First-principles data

1. tin niobate (space group #146): r2SCAN average volume per atom 14 Å3/atom [measured: SnNb2O6 (C2/c): volume 12.87 Å³/atom (diffraction)]
2. Fe7GaN8 (space group F-43m): r2SCAN average volume per atom 11 Å3/atom